DFT results

At the PBEsol level, tetragonal ordered AgGa$_{0.5}$Al$_{0.5}$S$_{2}$ (I$\bar{4}$) shows a lattice constant a of 5.641 Å and a cell length c of 10.47 Å.
According to PBE, zinc-blende MgO has a lattice constant a of 4.607 Å.
According to PBEsol, antimony replacing tellurium (Sb$_{Te}$) (site 2 of 3) in tetragonal ordered Mg$_{0.2}$Hg$_{0.8}$Te (I$\bar{4}$m2) (Sb doping level: 10%) has a lattice constant a of 4.572 Å, a cell length c of 32.72 Å, an average bond length at the dopant site (4 nearest neighbors) of 2.737 Å and a relative variation of the volume per atom of -0.477 %.
According to PBE+D3(BJ), phosphorus replacing selenium (P$_{Se}$) (site 2 of 3) in trigonal TiSn$_{2}$Se$_{6}$ (P$\bar{3}$m1) (P doping level: 16.7%) has a lattice constant a of 3.732 Å, a cell length c of 17.15 Å, an average bond length at the dopant site (3 nearest neighbors) of 2.509 Å and a relative variation of the volume per atom of -4.651 %.
At the PBEsol level, phosphorus replacing oxygen (P$_{O}$) in rutile GeO$_{2}$ (1 of 16 replaced) shows a lattice constant a of 4.557 Å, a cell length c of 2.939 Å, an average bond length at the dopant site (3 nearest neighbors) of 2.183 Å and a relative variation of the volume per atom of 7.856 %.
At the PBE level, Sn substituting for P (next to 3 Al and 1 In) in InAl3P2As2 (Pm) (under +2.4% of biaxial strain in the (001) plane ({0001} on the underlying hexagonal axes), 1 in 8) shows a lattice constant a of 7.014 Å, a lattice parameter b of 4.143 Å, a cell length c of 7.171 Å, an average bond length at the dopant site (4 nearest neighbors) of 2.688 Å and a relative variation of the volume per atom of 0.791 %.
According to PBEsol, a film with its surfaces parallel to the (001) planes of Mn$_{2}$Fe$_{3}$ (~13 Å thick ({310} of the parent cubic lattice)) has a lattice constant a of 2.774 Å, a lattice parameter b of 8.737 Å, a ⟨d$_{NN}$⟩ of 2.387 Å and a z$_{max}$ − z$_{min}$ of the atomic positions of 12.42 Å.
According to PBE, rutile-type RhO$_{2}$ has a lattice constant a of 4.528 Å, a cell length c of 3.110 Å, a mass density of 7.027 g/cm^3, a ⟨d$_{NN}$⟩ of 1.965 Å and a closest atom–atom distance of 1.965 Å. Measurements on it find a = 4.487, c = 3.089 Å (powder X-ray diffraction) and a density of 7.2 g/cm³ (tetragonal, 298 K).
According to PBEsol, germanium replacing nitrogen (Ge$_{N}$) (next to 3 Al and 1 In) in trigonal Sc$_{2}$InAl$_{3}$N$_{6}$ (P31m) (1 of 18 replaced) has a lattice constant a of 5.757 Å, a cell length c of 5.452 Å, an average bond length at the dopant site (4 nearest neighbors) of 2.410 Å and a relative variation of the volume per atom of 4.442 %.
At the PBE level, Mn substituting for Rh in RhCoAl2 (P4/mmm) (1 in 8) shows a lattice constant a of 4.134 Å, a cell length c of 2.939 Å, an average bond length at the dopant site (8 nearest neighbors) of 2.480 Å and a relative variation of the volume per atom of -0.795 %.
According to PBE, O substituting for N (next to 4 In and 2 Sc) in Sc2InN3 (I4/mmm) (1 in 15) has a lattice constant a of 3.244 Å, a cell length c of 13.70 Å, an average bond length at the dopant site (6 nearest neighbors) of 2.351 Å and a relative variation of the volume per atom of 0.002 %.
At the PBEsol level, hexagonal MoRu (P$\bar{6}$m2) shows a lattice constant a of 2.740 Å, a cell length c of 4.402 Å, a mass density of 11.43 g/cm^3, a ⟨d$_{NN}$⟩ of 2.710 Å and a closest atom–atom distance of 2.710 Å.
According to PBE, Hf2TiCN2 (P-3m1) has a lattice constant a of 3.185 Å and a cell length c of 7.725 Å.
According to PBE+D3(BJ), Se substituting for S (next to 3 Bi) in BiSb3S2Te4 (Cm) (1 in 6) has a lattice constant a of 7.245 Å, a lattice parameter b of 4.187 Å, a cell length c of 19.45 Å, an average bond length at the dopant site (3 nearest neighbors) of 2.902 Å and a relative variation of the volume per atom of 0.677 %.
At the LDA level, In2AsSb (P-4m2) shows a lattice constant a of 4.428 Å and a cell length c of 12.45 Å.
At the r2SCAN level, chlorine replacing tellurium (Cl$_{Te}$) (next to 1 Cd and 3 Zn) in orthorhombic ordered Cd$_{0.6}$Zn$_{0.4}$Te (Imm2) (Cl doping level: 20%) shows a lattice constant a of 4.612 Å, a lattice parameter b of 22.34 Å, a cell length c of 6.208 Å, an average bond length at the dopant site (4 nearest neighbors) of 2.639 Å and a relative variation of the volume per atom of -1.340 %.
According to rev-vdW-DF2, monoclinic PbCdBr$_{4}$ (P2/m) has a lattice constant a of 6.261 Å, a lattice parameter b of 4.156 Å, a cell length c of 7.408 Å, a mass density of 5.508 g/cm^3, a ⟨d$_{NN}$⟩ of 2.863 Å and a lattice parameter β (conventional cell) of 91.13 degrees.
At the r2SCAN level, Pb substituting for Na (site 1 of 2) in Na2H6SeSO10 (P1) (1 in 4) shows a lattice constant a of 5.778 Å, a lattice parameter b of 5.469 Å, a cell length c of 8.006 Å, an average bond length at the dopant site (6 nearest neighbors) of 2.600 Å and a relative variation of the volume per atom of 1.989 %.
At the r2SCAN level, Ti3CrN4 (P4/mmm) shows a lattice constant a of 2.987 Å and a cell length c of 8.433 Å.
At the PBEsol level, beta-SiC shows a lattice constant a of 4.364 Å, a mass density of 3.203 g/cm^3, a ⟨d$_{NN}$⟩ of 1.890 Å and an average distance between C and its 4 nearest neighbours of 1.890 Å. Experiment gives it a = 4.358 Å (β) and a density of 3.2 g/cm³ (cubic, 298 K).
At the r2SCAN level, In substituting for Mg (16-fold site) in Mg16ScAl12 (I-43m) (1 in 16) shows a lattice constant a of 10.45 Å, an average bond length at the dopant site (16 nearest neighbors) of 3.265 Å and a relative variation of the volume per atom of 0.798 %.
According to PBEsol, In2AlP3 (Imm2) has a lattice constant a of 4.055 Å, a lattice parameter b of 12.15 Å, a cell length c of 5.729 Å, a mass density of 4.111 g/cm^3, a ⟨d$_{NN}$⟩ of 2.424 Å and a closest atom–atom distance of 2.363 Å.
According to LDA, trigonal InAl$_{2}$Sb$_{3}$ (P3m1) has a lattice constant a of 4.412 Å and a cell length c of 10.80 Å.
At the r2SCAN level, orthorhombic TiIrSi$_{2}$ (Pmc2$_{1}$) shows a lattice constant a of 3.835 Å, a lattice parameter b of 4.639 Å, a cell length c of 6.358 Å, a mass density of 8.697 g/cm^3, a ⟨d$_{NN}$⟩ of 2.393 Å and a closest atom–atom distance of 2.385 Å.